Crystal & Space group & System & Functional & Remark & Result & experimental value \\
\hline
MgO & Fm-3m & (110) surface, 9.0 Å film & DFT-PBE & - & electron affinity 2.64 eV & MgO (Fm-3m): electron affinity = 1 eV \\
CHfNNb & P3m1, no. 156 & (11-20) surface plane, slab thickness = 9.3 Å & DFT-PBE & - & density of states within about 0.2 eV of the Fermi level 0.527 states/eV per atom & - \\
rhombohedral Bi2Te3 & R-3m, no. 166 & two-dimensional structure, 1 ML & DFT (LDA) & - & electron effective mass 0.09 electron masses & - \\
omega-phase Zr & - & (0001) surface plane, slab thickness = 11.4 Å & DFT-PBEsol & - & mean distance to the nearest neighbour 2.947 Å; distance between the film's outermost nuclei 8.961 Å; shortest distance between two atoms 2.868 Å & - \\
AlGaF6 & R-3 & - & PET-MAD-S 1.6 (machine-learned potential) & - & energy of mixing from GaF3 and AlF3 in the R-3c structure 4.998 meV/atom & - \\
geikielite (MgO3Ti) & - & - & DFT-PBE & - & volume 10.5 Å³ per atom & volume = 10.25 Å³/atom (diffraction) \\
InGa2Al3P6 & Cm & neutral P vacancy (site 1 of 6), 36-atom cell & PBE+D3 & doubtful: the moment doesn't fit the electron count, so bands are partly filled on this k-mesh & theoretical widest gap near the Fermi level 0.763 eV; theoretical gap between filled and empty levels 0.000 eV & - \\
Al4SbPAs2 & Pm & - & PW91 & - & electron effective mass 0.15 electron masses & - \\
calcium chloride CaCl2 & - & film, in (111) orientation,, roughly 8 Å in thickness, outermost Cl sites occupied by I & DFT-PBEsol & - & electron affinity 2.89 eV & - \\
HfC & P63mc & (10-10) surface, 9.8 Å film & DFT-PBE & - & ionization energy 3.39 eV & - \\
CCr2NNb2 & P4mm, no. 99 & (110) surface plane, slab thickness = 6.4 Å & DFT-PBE & doubtful & density of states within about 0.2 eV of the Fermi level 0.601 states/eV per atom & - \\
lead zirconium titanium oxide Pb3ZrTi2O9 & Pmm2, no. 25 & N atom occupying an O lattice site (site 2 of 6), 1/18 substitution & DFT-PBEsol & - & lattice constant a 3.946 Å; lattice constant b 11.90 Å; lattice constant c 4.252 Å; mean distance from the doped site to its 2 nearest neighbours 2.083 Å; change in volume per atom -0.052 % & - \\
GaAlAs2 & P3m1 & (11-20) surface, 8.0 Å film & DFT-PBEsol & - & electron affinity 3.97 eV & - \\
ordered NiSe0.5Te0.5 & R3m, no. 160 & - & PBE+D3(BJ) & - & volume 18.6 Å³ per atom & - \\
ordered Sc0.5In0.5N & P-1, no. 2 & neutral Sc vacancy (site 1 of 2), relative to the pure elements, supercell of 24 atoms & DFT-PBEsol & doubtful: it relaxed to a cell whose proportions differ from the given one's by over 8% & formation energy 9.13 eV & - \\
cubic CdS & F-43m, no. 216 & - & DFT-PBEsol & - & theoretical band gap 1.01 eV & band gap = 2.4 eV (zincblende, 300 K, direct) \\
zinc thallium gallium oxide ZnTlGaO4 & R3m, no. 160 & - & DFT-PBE & - & lattice constant a 3.429 Å; lattice constant c 26.30 Å; density 7.504 g/cm³; mean distance to the nearest neighbour 2.024 Å; mean distance from Ga to its 5 nearest neighbours 1.976 Å & - \\
4H-Ge & P6_3/mmc, no. 194 & (0001) surface plane, H-terminated 20.0 Å slab & MS2 & doubtful: it includes the strain energy of another functional's geometry & surface energy relative to the bulk and H2 molecules 0.223 J/m² & - \\
wurtzite InP & P6_3mc, no. 186 & (10-10) surface plane, slab thickness = 10.9 Å & HSE03 & - & ionization energy 5.43 eV & InP (phase not stated): ionisation energy = 5.69 eV (photothreshold) \\
ordered TiS0.5Te0.5Se & - & two-dimensional structure & DFT-PBE & doubtful: the cell and its end members may not have kept one structure & energy of mixing from Ti2SSe3 and Ti2STe3 as such sheets -2.368 meV/atom & - \\
MoS5SeW2 & Cm, no. 8 & two-dimensional structure, 2L & HSEsol & doubtful & electron affinity 4.26 eV & - \\
ordered Sn0.25Ge0.625Si0.125 & R3m, no. 160 & Bi atom occupying a Sn lattice site (next to 4 Ge), Bi doping level: 12.5% & DFT (LDA) & - & density of states within about 0.4 eV of the Fermi level 0.120 states/eV per atom & - \\
scandium tantalum oxide ScTaO4 & Cmmm, no. 65 & (100) surface plane, slab thickness = 6.7 Å & DFT-PBEsol & - & ionization energy 7.01 eV & - \\
inverse Heusler Mn2RuSi & F-43m & (110) surface, 4.1 Å film & DFT (LDA) & - & magnetic moment 2.02 μB per atom & - \\
ordered In0.5Ga0.5N & Pmn2_1, no. 31 & - & GLLB-SC & - & theoretical smallest direct gap 1.018 eV & In0.5Ga0.5N (alloy, wurtzite, P63mc): band gap = 1.75 eV (film, 295 K, optical absorption) \\
ordered Cd0.5Mg0.5S & P3m1, no. 156 & (11-20) surface plane, slab thickness = 6.1 Å & HSE06@PBE & - & theoretical band gap 3.57 eV & - \\
hafnium zirconium niobium nitride HfZrNbN3 & P3m1, no. 156 & - & DFT-PBE & - & formation energy -1.46 eV per atom & - \\
AlTaO4 & C2/m & (100) surface, 11.6 Å film & HSE06@PBE & - & electron affinity 3.01 eV & - \\
YAl2N3 & Cmc21 & (110) surface, 15.0 Å film & DFT-HSE06 & - & electron affinity 1.45 eV & - \\
Cu3Au-type MnNi3 & - & - & DFT-PBE & - & density of states within about 0.2 eV of the Fermi level 1.051 states/eV per atom; mean Fermi velocity 2.314 10⁵ m/s; spin polarisation near the Fermi level 7.65 %; largest spin moment on one atom 3.117 μB & ordered moment = 3.2 μB (for Mn, ordered alloy) \\
wurtzite AlAs & P63mc & Ge substituting for Al, 1 in 24 & PET-OMat-S (machine-learned potential) & - & substitution energy 1.36 eV & - \\
nickel ruthenium silicide Ni3RuSi8 & Pm-3m, no. 221 & - & DFT-PBEsol & - & lattice constant a 5.444 Å & - \\